Relaxed structures from a DFT study of Ni on Mo's site in MoS2 (P63/mmc)

They can include metastable forms and reference structures, such as a clean host or a free molecule. Learned potentials proposed many of the starting structures, and made any amorphous part.

A periodic cell (Mo17NiS36, charge -4, net moment 2 μB), relaxed in DD-RSH-CAM with forces of up to 0.26 eV/Å left:
54
Lattice="9.5196 0 0 4.7598 8.2442 0 0 0 12.4361" pbc="T T T"
S 1.701 0.839 1.482
S 4.803 0.909 1.536
S 7.98 6.385 1.547
S 11.102 6.417 1.546
S 7.933 0.883 1.618
S 3.167 3.671 1.565
S 6.374 3.656 1.591
S 9.536 3.697 1.611
S 4.76 6.421 1.568
Mo 3.221 1.806 3.049
Mo 6.408 7.301 3.04
Mo 6.294 1.821 3.123
Mo 4.766 4.579 3.093
Mo 7.932 4.629 3.123
Mo 11.119 4.637 3.108
Mo 9.528 7.33 3.093
Mo 12.643 7.266 3.113
Ni 9.296 1.961 3.287
S 1.56 0.92 4.508
S 4.733 0.912 4.644
S 3.169 3.644 4.602
S 6.35 3.672 4.633
S 4.793 6.433 4.598
S 7.933 6.448 4.629
S 7.822 0.834 4.726
S 9.529 3.804 4.715
S 11.09 6.418 4.661
S 3.179 1.831 7.794
S 6.346 1.828 7.79
S 9.528 1.831 7.794
S 4.766 4.581 7.796
S 7.939 4.579 7.796
S 11.109 4.575 7.792
S 6.345 7.326 7.791
S 9.525 7.33 7.798
S 12.701 7.328 7.795
Mo 1.6 0.915 9.326
Mo 4.766 0.922 9.325
Mo 7.941 0.924 9.323
Mo 3.181 3.666 9.326
Mo 6.356 3.66 9.325
Mo 9.529 3.664 9.324
Mo 4.769 6.415 9.325
Mo 7.934 6.417 9.325
Mo 11.121 6.41 9.325
S 3.179 1.83 10.858
S 6.349 1.827 10.86
S 9.528 1.831 10.854
S 4.768 4.58 10.855
S 7.94 4.576 10.853
S 11.107 4.575 10.858
S 6.346 7.325 10.86
S 9.526 7.328 10.852
S 12.7 7.33 10.855

A periodic cell (Mo17NiS36, charge -2, net moment 4 μB), relaxed in DD-RSH-CAM with forces of up to 0.24 eV/Å left:
54
Lattice="9.5196 0 0 4.7598 8.2442 0 0 0 12.4361" pbc="T T T"
S 9.515 3.883 1.414
S 4.768 0.91 1.546
S 7.908 6.498 1.535
S 11.138 6.496 1.535
S 1.577 0.946 1.64
S 3.158 3.637 1.554
S 6.354 3.642 1.556
S 4.76 6.42 1.587
S 7.963 0.973 1.656
Mo 7.948 4.665 3.013
Mo 11.082 4.656 3.016
Mo 3.216 1.781 3.105
Mo 6.3 1.795 3.11
Mo 4.753 4.567 3.084
Mo 6.348 7.29 3.137
Mo 9.522 7.342 3.084
Mo 12.69 7.296 3.135
Ni 9.528 1.54 3.376
S 9.512 3.669 4.5
S 3.123 3.66 4.578
S 6.39 3.67 4.577
S 4.76 6.37 4.646
S 7.96 6.391 4.626
S 11.088 6.396 4.628
S 4.764 0.895 4.651
S 1.727 0.837 4.753
S 7.805 0.854 4.757
S 3.175 1.84 7.789
S 6.347 1.839 7.789
S 9.521 1.842 7.786
S 4.76 4.585 7.789
S 7.935 4.585 7.789
S 11.104 4.585 7.787
S 6.346 7.332 7.789
S 9.52 7.335 7.79
S 12.694 7.334 7.788
Mo 1.59 0.925 9.322
Mo 4.764 0.927 9.326
Mo 7.939 0.926 9.322
Mo 3.176 3.673 9.326
Mo 6.35 3.672 9.326
Mo 9.523 3.676 9.328
Mo 4.763 6.421 9.326
Mo 7.936 6.421 9.326
Mo 11.111 6.421 9.325
S 3.172 1.836 10.863
S 6.35 1.836 10.863
S 9.521 1.838 10.862
S 4.76 4.586 10.863
S 7.933 4.586 10.864
S 11.108 4.587 10.864
S 6.345 7.337 10.861
S 9.521 7.334 10.861
S 12.695 7.337 10.861

A periodic cell (Mo17NiS36, net moment 2 μB), relaxed in DD-RSH-CAM with forces of up to 0.20 eV/Å left:
54
Lattice="9.5196 0 0 4.7598 8.2442 0 0 0 12.4361" pbc="T T T"
S 3.139 3.634 1.548
S 6.327 3.661 1.549
S 9.509 3.845 1.48
S 7.927 6.452 1.521
S 11.131 6.482 1.55
S 1.638 0.875 1.604
S 4.786 0.919 1.565
S 7.982 0.971 1.638
S 4.753 6.428 1.582
Mo 11.046 4.634 3.025
Mo 3.193 1.769 3.091
Mo 6.33 1.835 3.104
Mo 4.732 4.572 3.086
Mo 7.903 4.643 3.054
Mo 6.389 7.274 3.129
Mo 9.524 7.334 3.086
Mo 12.68 7.323 3.125
Ni 9.573 1.68 3.361
S 4.781 0.908 4.626
S 3.108 3.644 4.585
S 6.338 3.676 4.61
S 9.499 3.743 4.583
S 4.748 6.388 4.644
S 7.966 6.393 4.649
S 11.091 6.4 4.614
S 1.745 0.804 4.729
S 7.846 0.865 4.723
S 3.176 1.837 7.79
S 6.345 1.837 7.79
S 9.52 1.837 7.786
S 4.757 4.582 7.792
S 7.931 4.583 7.79
S 11.107 4.584 7.789
S 6.345 7.328 7.791
S 9.52 7.332 7.79
S 12.693 7.33 7.789
Mo 1.591 0.923 9.32
Mo 4.764 0.924 9.325
Mo 7.938 0.924 9.32
Mo 3.175 3.67 9.326
Mo 6.349 3.671 9.325
Mo 9.523 3.672 9.322
Mo 4.762 6.419 9.325
Mo 7.936 6.419 9.324
Mo 11.111 6.419 9.323
S 3.171 1.833 10.859
S 6.349 1.834 10.858
S 9.52 1.836 10.854
S 4.758 4.583 10.858
S 7.933 4.584 10.855
S 11.104 4.585 10.858
S 6.345 7.334 10.857
S 9.521 7.332 10.857
S 12.692 7.335 10.857

A periodic cell (Mo17NiS36, net moment 4 μB), relaxed in DD-RSH-CAM with forces of up to 0.15 eV/Å left:
54
Lattice="9.5196 0 0 4.7598 8.2442 0 0 0 12.4361" pbc="T T T"
S 1.681 0.842 1.538
S 4.775 0.912 1.588
S 7.895 0.886 1.551
S 3.14 3.647 1.607
S 6.34 3.657 1.596
S 9.505 3.785 1.55
S 4.749 6.403 1.59
S 7.949 6.42 1.568
S 11.103 6.43 1.581
Ni 9.55 1.874 2.927
Mo 3.189 1.779 3.124
Mo 6.328 1.824 3.123
Mo 4.745 4.569 3.124
Mo 7.923 4.633 3.121
Mo 11.066 4.629 3.128
Mo 6.385 7.288 3.109
Mo 9.526 7.334 3.12
Mo 12.673 7.305 3.117
S 1.622 0.869 4.63
S 7.961 0.924 4.623
S 3.139 3.646 4.645
S 9.505 3.75 4.65
S 4.755 6.413 4.645
S 4.777 0.91 4.655
S 6.345 3.657 4.651
S 7.938 6.425 4.673
S 11.108 6.439 4.662
S 3.172 1.83 7.788
S 6.348 1.83 7.788
S 9.521 1.832 7.79
S 4.759 4.579 7.788
S 7.934 4.579 7.788
S 11.105 4.58 7.787
S 6.346 7.33 7.789
S 9.52 7.329 7.789
S 12.693 7.33 7.788
Mo 1.59 0.919 9.325
Mo 4.764 0.92 9.322
Mo 7.938 0.92 9.324
Mo 3.176 3.667 9.32
Mo 6.351 3.667 9.32
Mo 9.523 3.668 9.323
Mo 4.763 6.416 9.32
Mo 7.935 6.415 9.321
Mo 11.111 6.416 9.321
S 3.174 1.833 10.857
S 6.347 1.833 10.856
S 9.52 1.833 10.859
S 4.759 4.579 10.854
S 7.931 4.58 10.855
S 11.107 4.581 10.855
S 6.346 7.326 10.855
S 9.52 7.328 10.854
S 12.693 7.327 10.856

A periodic cell (Mo17NiS36, charge -1, net moment 3 μB), relaxed in DD-RSH-CAM with forces of up to 0.17 eV/Å left:
54
Lattice="9.5196 0 0 4.7598 8.2442 0 0 0 12.4361" pbc="T T T"
S 9.509 3.828 1.494
S 7.936 6.455 1.528
S 1.62 0.887 1.61
S 4.769 0.91 1.553
S 7.942 0.946 1.633
S 3.158 3.647 1.556
S 6.353 3.65 1.561
S 4.758 6.432 1.583
S 11.122 6.46 1.551
Mo 11.087 4.629 3.048
Mo 3.202 1.788 3.094
Mo 6.307 1.81 3.105
Mo 4.754 4.573 3.089
Mo 7.924 4.658 3.057
Mo 6.388 7.286 3.118
Mo 9.52 7.334 3.09
Mo 12.67 7.305 3.122
Ni 9.536 1.721 3.35
S 4.761 0.903 4.642
S 3.137 3.656 4.595
S 6.367 3.665 4.603
S 9.501 3.736 4.591
S 4.761 6.396 4.638
S 7.962 6.406 4.645
S 11.09 6.398 4.626
S 1.692 0.831 4.688
S 7.837 0.864 4.708
S 3.175 1.836 7.787
S 6.346 1.835 7.787
S 9.521 1.837 7.785
S 4.76 4.582 7.788
S 7.933 4.583 7.788
S 11.107 4.583 7.787
S 6.346 7.329 7.788
S 9.52 7.332 7.789
S 12.693 7.331 7.787
Mo 1.591 0.922 9.32
Mo 4.764 0.923 9.323
Mo 7.938 0.923 9.32
Mo 3.176 3.67 9.323
Mo 6.351 3.67 9.324
Mo 9.524 3.672 9.323
Mo 4.763 6.419 9.323
Mo 7.936 6.418 9.323
Mo 11.112 6.418 9.323
S 3.172 1.833 10.858
S 6.349 1.833 10.859
S 9.521 1.835 10.856
S 4.76 4.583 10.858
S 7.933 4.582 10.858
S 11.106 4.583 10.859
S 6.346 7.333 10.857
S 9.521 7.331 10.857
S 12.694 7.333 10.858

A periodic cell (Mo17NiS36, charge +1, net moment 3 μB), relaxed in DD-RSH-CAM with forces of up to 0.17 eV/Å left:
54
Lattice="9.5196 0 0 4.7598 8.2442 0 0 0 12.4361" pbc="T T T"
S 1.718 0.811 1.514
S 7.875 0.887 1.529
S 4.774 0.913 1.591
S 3.129 3.64 1.607
S 6.31 3.671 1.585
S 9.499 3.741 1.567
S 4.757 6.427 1.582
S 7.96 6.397 1.554
S 11.096 6.412 1.588
Ni 9.576 1.794 2.875
Mo 3.186 1.777 3.129
Mo 6.324 1.844 3.119
Mo 4.726 4.586 3.119
Mo 7.886 4.616 3.125
Mo 11.053 4.612 3.141
Mo 6.413 7.282 3.103
Mo 9.524 7.324 3.119
Mo 12.662 7.339 3.103
S 1.655 0.842 4.644
S 4.783 0.912 4.649
S 7.96 0.946 4.617
S 4.758 6.443 4.635
S 3.136 3.643 4.651
S 6.313 3.67 4.657
S 9.496 3.731 4.656
S 7.943 6.41 4.684
S 11.115 6.441 4.651
S 3.173 1.827 7.773
S 6.347 1.829 7.772
S 9.521 1.831 7.776
S 4.757 4.581 7.771
S 7.936 4.579 7.771
S 11.102 4.579 7.769
S 6.348 7.33 7.772
S 9.519 7.329 7.773
S 12.692 7.332 7.77
Mo 1.592 0.919 9.307
Mo 4.764 0.921 9.305
Mo 7.938 0.921 9.306
Mo 3.175 3.668 9.3
Mo 6.351 3.669 9.299
Mo 9.524 3.669 9.304
Mo 4.763 6.419 9.301
Mo 7.936 6.416 9.302
Mo 11.111 6.417 9.301
S 3.174 1.834 10.837
S 6.346 1.836 10.836
S 9.52 1.833 10.839
S 4.757 4.582 10.832
S 7.93 4.581 10.834
S 11.107 4.583 10.835
S 6.346 7.326 10.836
S 9.521 7.327 10.835
S 12.69 7.328 10.835

A periodic cell (Mo17NiS36, charge +1, net moment 1 μB), relaxed in HSE06 with forces of up to 0.10 eV/Å left:
54
Lattice="9.5196 0 0 4.7598 8.2442 0 0 0 12.4361" pbc="T T T"
S 1.69 0.82 1.471
S 7.856 0.844 1.473
S 4.759 6.356 1.537
S 4.771 0.909 1.572
S 3.122 3.652 1.613
S 6.387 3.66 1.614
S 7.964 6.379 1.565
S 11.073 6.374 1.579
S 9.501 3.647 1.683
Ni 9.533 1.625 2.801
Mo 12.683 7.313 3.048
Mo 3.171 1.785 3.105
Mo 6.342 1.801 3.114
Mo 4.753 4.55 3.117
Mo 6.359 7.293 3.053
Mo 9.517 7.335 3.115
Mo 7.939 4.642 3.197
Mo 11.068 4.617 3.187
S 1.552 0.931 4.546
S 7.997 0.974 4.532
S 4.76 0.917 4.636
S 4.752 6.423 4.607
S 11.14 6.49 4.65
S 3.15 3.643 4.665
S 6.353 3.651 4.675
S 7.908 6.486 4.676
S 9.504 3.906 4.784
S 3.173 1.832 7.777
S 6.349 1.831 7.776
S 9.521 1.835 7.78
S 4.761 4.584 7.777
S 7.933 4.584 7.779
S 11.106 4.585 7.777
S 6.347 7.335 7.779
S 9.52 7.333 7.778
S 12.695 7.335 7.777
Mo 1.591 0.924 9.314
Mo 4.765 0.924 9.31
Mo 7.938 0.924 9.313
Mo 3.177 3.671 9.308
Mo 6.351 3.67 9.307
Mo 9.524 3.672 9.309
Mo 4.764 6.42 9.31
Mo 7.937 6.419 9.309
Mo 11.111 6.42 9.309
S 3.176 1.838 10.843
S 6.346 1.838 10.843
S 9.52 1.838 10.846
S 4.76 4.582 10.841
S 7.933 4.584 10.842
S 11.107 4.585 10.842
S 6.347 7.329 10.843
S 9.52 7.331 10.842
S 12.693 7.33 10.843

A periodic cell (Mo17NiS36, net moment 4 μB), relaxed in HSE06 with forces of up to 0.31 eV/Å left:
54
Lattice="9.5196 0 0 4.7598 8.2442 0 0 0 12.4361" pbc="T T T"
S 1.611 0.876 1.577
S 4.778 0.914 1.578
S 7.983 0.942 1.604
S 3.14 3.648 1.583
S 6.337 3.659 1.578
S 9.502 3.715 1.579
S 4.75 6.405 1.579
S 7.941 6.42 1.557
S 11.109 6.436 1.571
Ni 9.595 1.883 3.044
Mo 3.172 1.786 3.106
Mo 6.34 1.835 3.112
Mo 4.742 4.568 3.11
Mo 7.916 4.619 3.107
Mo 11.063 4.612 3.105
Mo 6.369 7.291 3.107
Mo 9.524 7.331 3.108
Mo 12.688 7.315 3.112
S 1.601 0.879 4.624
S 4.773 0.913 4.639
S 7.984 0.94 4.609
S 3.134 3.644 4.63
S 6.341 3.66 4.642
S 9.499 3.706 4.625
S 4.753 6.407 4.641
S 11.106 6.43 4.645
S 7.94 6.419 4.658
S 3.172 1.83 7.79
S 6.347 1.831 7.789
S 9.52 1.833 7.791
S 4.758 4.579 7.791
S 7.933 4.58 7.79
S 11.104 4.58 7.789
S 6.346 7.329 7.791
S 9.519 7.329 7.79
S 12.692 7.33 7.789
Mo 1.589 0.919 9.326
Mo 4.763 0.92 9.324
Mo 7.937 0.92 9.325
Mo 3.174 3.667 9.324
Mo 6.349 3.666 9.323
Mo 9.523 3.667 9.325
Mo 4.762 6.416 9.324
Mo 7.935 6.415 9.324
Mo 11.11 6.416 9.324
S 3.173 1.831 10.859
S 6.346 1.832 10.859
S 9.519 1.833 10.86
S 4.758 4.579 10.857
S 7.932 4.58 10.858
S 11.106 4.581 10.859
S 6.345 7.327 10.858
S 9.52 7.328 10.858
S 12.692 7.328 10.859

A periodic cell (Mo17NiS36, charge -1, net moment 3 μB), relaxed in HSE06 with forces of up to 0.12 eV/Å left:
54
Lattice="9.5196 0 0 4.7598 8.2442 0 0 0 12.4361" pbc="T T T"
S 1.688 0.844 1.494
S 4.76 0.899 1.548
S 7.84 0.866 1.492
S 3.139 3.665 1.602
S 6.372 3.672 1.601
S 4.761 6.399 1.552
S 7.966 6.382 1.561
S 11.078 6.374 1.575
S 9.502 3.621 1.687
Ni 9.527 1.587 2.846
Mo 3.203 1.8 3.093
Mo 6.302 1.813 3.092
Mo 4.753 4.579 3.108
Mo 6.385 7.309 3.064
Mo 9.515 7.329 3.108
Mo 12.665 7.318 3.063
Mo 7.927 4.635 3.169
Mo 11.093 4.61 3.169
S 7.948 0.959 4.547
S 1.589 0.918 4.555
S 4.761 0.907 4.645
S 3.168 3.647 4.649
S 6.343 3.652 4.648
S 4.758 6.446 4.604
S 11.124 6.463 4.645
S 9.506 3.843 4.748
S 7.927 6.466 4.663
S 3.173 1.836 7.778
S 6.349 1.835 7.777
S 9.521 1.836 7.779
S 4.76 4.586 7.778
S 7.933 4.585 7.777
S 11.107 4.585 7.776
S 6.346 7.335 7.779
S 9.521 7.334 7.779
S 12.694 7.336 7.778
Mo 1.591 0.924 9.316
Mo 4.764 0.924 9.313
Mo 7.938 0.924 9.316
Mo 3.176 3.672 9.313
Mo 6.351 3.671 9.313
Mo 9.524 3.673 9.312
Mo 4.764 6.42 9.313
Mo 7.936 6.419 9.313
Mo 11.112 6.419 9.313
S 3.175 1.838 10.849
S 6.347 1.837 10.849
S 4.76 4.584 10.848
S 7.934 4.583 10.848
S 11.107 4.584 10.848
S 6.348 7.331 10.848
S 9.521 7.332 10.848
S 12.694 7.332 10.849
S 9.521 1.839 10.851

A periodic cell (Mo17NiS36, charge -2, net moment 2 μB), relaxed in HSE06 with forces of up to 0.11 eV/Å left:
54
Lattice="9.5196 0 0 4.7598 8.2442 0 0 0 12.4361" pbc="T T T"
S 9.502 3.849 1.445
S 7.921 6.486 1.534
S 11.124 6.47 1.546
S 1.589 0.926 1.642
S 4.763 0.919 1.557
S 6.346 3.649 1.556
S 3.163 3.65 1.558
S 4.761 6.438 1.588
S 7.963 0.966 1.665
Mo 11.085 4.626 3.034
Mo 7.933 4.658 3.025
Mo 3.203 1.803 3.108
Mo 6.306 1.817 3.11
Mo 4.756 4.58 3.089
Mo 6.372 7.298 3.133
Mo 9.516 7.339 3.09
Mo 12.675 7.304 3.129
Ni 9.559 1.547 3.36
S 9.503 3.624 4.491
S 4.763 0.906 4.649
S 3.136 3.67 4.596
S 6.378 3.672 4.592
S 4.761 6.395 4.646
S 7.965 6.394 4.635
S 11.084 6.389 4.627
S 1.702 0.84 4.722
S 7.843 0.866 4.713
S 3.175 1.84 7.787
S 6.346 1.839 7.787
S 9.52 1.841 7.785
S 4.759 4.586 7.788
S 7.934 4.586 7.787
S 11.104 4.585 7.786
S 6.346 7.332 7.788
S 9.52 7.335 7.788
S 12.693 7.334 7.786
Mo 1.59 0.925 9.321
Mo 4.763 0.926 9.324
Mo 7.937 0.926 9.321
Mo 3.175 3.673 9.324
Mo 6.35 3.673 9.324
Mo 9.523 3.675 9.326
Mo 4.762 6.422 9.325
Mo 7.935 6.42 9.325
Mo 11.111 6.42 9.324
S 3.171 1.836 10.862
S 6.349 1.836 10.862
S 9.52 1.838 10.86
S 4.76 4.586 10.861
S 7.933 4.586 10.862
S 11.107 4.587 10.862
S 6.345 7.337 10.861
S 9.522 7.334 10.86
S 12.693 7.337 10.861

A periodic cell (Mo17NiS36, charge -4, net moment 4 μB), relaxed in HSE06 with forces of up to 0.18 eV/Å left:
54
Lattice="9.5196 0 0 4.7598 8.2442 0 0 0 12.4361" pbc="T T T"
S 7.828 0.838 1.493
S 9.543 3.739 1.52
S 4.739 0.899 1.574
S 3.199 3.639 1.614
S 6.359 3.672 1.576
S 7.949 6.435 1.592
S 11.102 6.397 1.556
S 4.813 6.452 1.633
S 1.543 0.956 1.754
Ni 9.219 1.937 2.867
Mo 6.312 1.814 3.087
Mo 4.783 4.581 3.126
Mo 7.948 4.594 3.089
Mo 11.153 4.609 3.11
Mo 9.545 7.311 3.127
Mo 12.644 7.283 3.105
Mo 3.249 1.816 3.179
Mo 6.441 7.313 3.195
S 7.974 0.894 4.561
S 6.389 3.649 4.627
S 9.562 3.605 4.571
S 4.829 0.894 4.687
S 3.195 3.673 4.661
S 4.775 6.434 4.652
S 8.011 6.354 4.673
S 11.114 6.394 4.673
S 1.746 0.831 4.768
S 3.183 1.832 7.801
S 6.35 1.827 7.799
S 9.528 1.833 7.803
S 4.768 4.582 7.803
S 7.943 4.576 7.803
S 11.107 4.574 7.798
S 6.347 7.325 7.797
S 9.527 7.33 7.805
S 12.702 7.332 7.801
Mo 1.601 0.915 9.33
Mo 4.767 0.921 9.333
Mo 7.943 0.924 9.334
Mo 3.183 3.666 9.333
Mo 6.358 3.661 9.332
Mo 9.53 3.664 9.335
Mo 4.771 6.416 9.332
Mo 7.937 6.419 9.331
Mo 11.122 6.411 9.331
S 3.179 1.83 10.865
S 6.348 1.828 10.867
S 9.531 1.831 10.864
S 4.768 4.582 10.861
S 7.94 4.579 10.862
S 11.11 4.576 10.865
S 6.347 7.327 10.866
S 9.527 7.327 10.859
S 12.702 7.328 10.86

A periodic cell (Mo17NiS36, charge +1, net moment 1 μB), relaxed in DD-RSH-CAM with forces of up to 0.30 eV/Å left:
54
Lattice="9.5196 0 0 4.7598 8.2442 0 0 0 12.4361" pbc="T T T"
S 1.752 0.797 1.446
S 7.801 0.824 1.448
S 4.774 0.905 1.581
S 3.116 3.647 1.623
S 6.379 3.66 1.617
S 9.495 3.745 1.638
S 4.754 6.359 1.552
S 7.964 6.388 1.565
S 11.077 6.382 1.588
Ni 9.543 1.642 2.796
Mo 3.187 1.771 3.108
Mo 6.33 1.796 3.118
Mo 4.752 4.551 3.123
Mo 6.368 7.275 3.064
Mo 9.518 7.334 3.125
Mo 12.677 7.304 3.061
Mo 11.061 4.63 3.193
Mo 7.931 4.66 3.187
S 1.586 0.914 4.566
S 4.765 0.917 4.646
S 7.974 0.969 4.559
S 4.75 6.416 4.615
S 3.145 3.639 4.664
S 6.355 3.651 4.67
S 7.909 6.478 4.69
S 11.139 6.487 4.661
S 9.508 3.891 4.769
S 3.173 1.832 7.776
S 6.349 1.829 7.775
S 9.521 1.834 7.78
S 4.761 4.582 7.775
S 7.935 4.583 7.777
S 11.103 4.584 7.775
S 6.346 7.333 7.778
S 9.519 7.333 7.778
S 12.695 7.335 7.776
Mo 1.591 0.923 9.312
Mo 4.765 0.924 9.308
Mo 7.939 0.924 9.311
Mo 3.177 3.671 9.304
Mo 6.352 3.67 9.303
Mo 9.524 3.673 9.308
Mo 4.764 6.42 9.307
Mo 7.936 6.419 9.306
Mo 11.111 6.421 9.305
S 3.175 1.838 10.84
S 6.346 1.838 10.84
S 9.52 1.838 10.845
S 4.759 4.581 10.837
S 7.931 4.584 10.839
S 11.108 4.585 10.838
S 6.346 7.328 10.84
S 9.52 7.331 10.839
S 12.693 7.33 10.839

A periodic cell (Mo17NiS36), relaxed in DD-RSH-CAM with forces of up to 0.20 eV/Å left:
54
Lattice="9.5196 0 0 4.7598 8.2442 0 0 0 12.4361" pbc="T T T"
S 3.15 3.645 1.546
S 9.506 3.834 1.482
S 7.922 6.458 1.532
S 11.127 6.473 1.546
S 1.63 0.89 1.615
S 4.785 0.918 1.562
S 7.958 0.952 1.614
S 6.33 3.652 1.55
S 4.756 6.436 1.582
Mo 7.92 4.637 3.047
Mo 11.056 4.629 3.027
Mo 3.196 1.776 3.092
Mo 6.326 1.827 3.104
Mo 4.742 4.577 3.085
Mo 6.387 7.3 3.129
Mo 9.528 7.336 3.085
Mo 12.672 7.321 3.118
Ni 9.56 1.674 3.362
S 4.776 0.906 4.627
S 3.123 3.653 4.586
S 6.346 3.671 4.606
S 9.501 3.723 4.576
S 4.748 6.398 4.639
S 7.964 6.391 4.634
S 11.09 6.397 4.615
S 1.741 0.816 4.734
S 7.835 0.857 4.723
S 3.176 1.837 7.792
S 6.345 1.837 7.792
S 9.52 1.837 7.788
S 4.758 4.583 7.793
S 7.932 4.583 7.791
S 11.107 4.584 7.79
S 6.346 7.328 7.792
S 9.52 7.332 7.792
S 12.694 7.33 7.791
Mo 1.591 0.923 9.322
Mo 4.764 0.924 9.326
Mo 7.938 0.924 9.322
Mo 3.176 3.671 9.327
Mo 6.35 3.671 9.326
Mo 9.523 3.672 9.323
Mo 4.763 6.42 9.327
Mo 7.936 6.419 9.325
Mo 11.111 6.419 9.325
S 3.171 1.833 10.86
S 6.349 1.834 10.859
S 9.52 1.836 10.856
S 4.758 4.584 10.86
S 7.933 4.584 10.857
S 11.105 4.585 10.859
S 6.346 7.334 10.858
S 9.52 7.332 10.858
S 12.692 7.334 10.859

A periodic cell (Mo17NiS36, charge -1, net moment 5 μB), relaxed in DD-RSH-CAM with forces of up to 0.31 eV/Å left:
54
Lattice="9.5196 0 0 4.7598 8.2442 0 0 0 12.4361" pbc="T T T"
S 1.619 0.884 1.572
S 4.766 0.906 1.555
S 7.92 0.911 1.577
S 3.154 3.655 1.578
S 6.356 3.662 1.577
S 9.514 3.719 1.57
S 4.76 6.422 1.578
S 7.946 6.423 1.552
S 11.1 6.429 1.555
Mo 3.207 1.8 3.098
Mo 6.309 1.811 3.097
Mo 4.752 4.574 3.097
Mo 7.931 4.631 3.103
Mo 11.094 4.628 3.098
Mo 6.387 7.301 3.103
Mo 9.522 7.331 3.1
Mo 12.656 7.305 3.1
Ni 9.537 1.847 3.194
S 4.767 0.907 4.643
S 7.894 0.889 4.648
S 3.155 3.655 4.617
S 6.354 3.659 4.619
S 4.759 6.419 4.621
S 7.949 6.424 4.647
S 11.099 6.425 4.644
S 1.649 0.871 4.66
S 9.508 3.749 4.662
S 3.174 1.832 7.788
S 6.347 1.832 7.788
S 9.52 1.833 7.787
S 4.76 4.58 7.788
S 7.933 4.58 7.788
S 11.107 4.58 7.788
S 6.346 7.329 7.788
S 9.52 7.329 7.79
S 12.694 7.33 7.788
Mo 1.591 0.92 9.322
Mo 4.764 0.921 9.324
Mo 7.938 0.92 9.323
Mo 3.177 3.667 9.323
Mo 6.35 3.667 9.323
Mo 9.523 3.668 9.322
Mo 4.764 6.417 9.324
Mo 7.936 6.415 9.323
Mo 11.111 6.416 9.323
S 3.173 1.832 10.859
S 6.348 1.832 10.859
S 9.521 1.833 10.857
S 4.76 4.58 10.858
S 7.934 4.58 10.858
S 11.106 4.58 10.858
S 6.347 7.329 10.858
S 9.52 7.328 10.857
S 12.693 7.33 10.858

A periodic cell (Mo17NiS36, charge -2), relaxed in DD-RSH-CAM with forces of up to 0.20 eV/Å left:
54
Lattice="9.5196 0 0 4.7598 8.2442 0 0 0 12.4361" pbc="T T T"
S 9.502 3.794 1.413
S 6.315 3.681 1.546
S 7.945 6.463 1.538
S 11.105 6.451 1.54
S 4.766 0.924 1.552
S 3.192 3.674 1.557
S 4.77 6.483 1.612
S 1.541 0.974 1.705
S 7.989 0.992 1.709
Mo 7.906 4.599 3.018
Mo 11.117 4.599 3.028
Mo 3.239 1.866 3.124
Mo 6.272 1.88 3.124
Mo 4.755 4.612 3.098
Mo 6.438 7.317 3.141
Mo 9.525 7.325 3.094
Mo 12.62 7.309 3.138
Ni 9.518 1.304 3.273
S 9.507 3.48 4.408
S 3.155 3.702 4.613
S 6.361 3.714 4.616
S 4.771 6.44 4.643
S 7.992 6.353 4.632
S 11.06 6.353 4.633
S 1.659 0.874 4.674
S 4.762 0.909 4.681
S 7.87 0.889 4.673
S 3.176 1.845 7.79
S 6.347 1.845 7.79
S 9.52 1.846 7.787
S 4.76 4.593 7.788
S 7.937 4.589 7.789
S 11.103 4.589 7.789
S 6.348 7.337 7.79
S 9.521 7.339 7.791
S 12.692 7.338 7.788
Mo 1.59 0.931 9.323
Mo 4.765 0.93 9.327
Mo 7.939 0.931 9.323
Mo 3.176 3.679 9.326
Mo 6.351 3.68 9.325
Mo 9.523 3.679 9.33
Mo 4.763 6.426 9.325
Mo 7.938 6.424 9.327
Mo 11.11 6.423 9.327
S 3.172 1.842 10.861
S 6.351 1.842 10.861
S 9.521 1.841 10.863
S 4.76 4.593 10.863
S 7.934 4.59 10.868
S 11.106 4.589 10.868
S 6.346 7.341 10.86
S 9.522 7.337 10.863
S 12.694 7.34 10.861

A periodic cell (Mo17NiS36, charge -2, net moment 2 μB), relaxed in DD-RSH-CAM with forces of up to 0.24 eV/Å left:
54
Lattice="9.5196 0 0 4.7598 8.2442 0 0 0 12.4361" pbc="T T T"
S 9.51 3.848 1.45
S 7.921 6.476 1.533
S 11.121 6.471 1.539
S 1.627 0.909 1.614
S 4.768 0.917 1.551
S 7.931 0.954 1.643
S 3.159 3.648 1.559
S 6.347 3.648 1.56
S 4.757 6.437 1.584
Mo 11.083 4.64 3.035
Mo 7.939 4.664 3.032
Mo 3.215 1.79 3.104
Mo 6.301 1.808 3.11
Mo 4.756 4.578 3.087
Mo 6.371 7.287 3.127
Mo 9.518 7.338 3.086
Mo 12.67 7.296 3.126
Ni 9.556 1.587 3.342
S 9.506 3.693 4.534
S 4.764 0.903 4.648
S 3.133 3.667 4.589
S 6.374 3.67 4.588
S 4.755 6.396 4.641
S 7.961 6.396 4.633
S 11.085 6.397 4.628
S 1.743 0.829 4.737
S 7.802 0.857 4.733
S 3.175 1.84 7.788
S 6.346 1.839 7.788
S 9.52 1.84 7.785
S 4.759 4.585 7.789
S 7.934 4.584 7.789
S 11.104 4.585 7.787
S 6.346 7.331 7.789
S 9.519 7.334 7.79
S 12.693 7.333 7.788
Mo 1.59 0.924 9.322
Mo 4.763 0.926 9.325
Mo 7.937 0.925 9.322
Mo 3.175 3.672 9.325
Mo 6.35 3.672 9.326
Mo 9.523 3.674 9.327
Mo 4.763 6.421 9.326
Mo 7.936 6.419 9.326
Mo 11.111 6.42 9.325
S 3.172 1.836 10.862
S 6.349 1.835 10.863
S 9.521 1.836 10.861
S 4.759 4.585 10.862
S 7.933 4.585 10.863
S 11.106 4.586 10.864
S 6.345 7.336 10.861
S 9.521 7.334 10.861
S 12.693 7.336 10.861
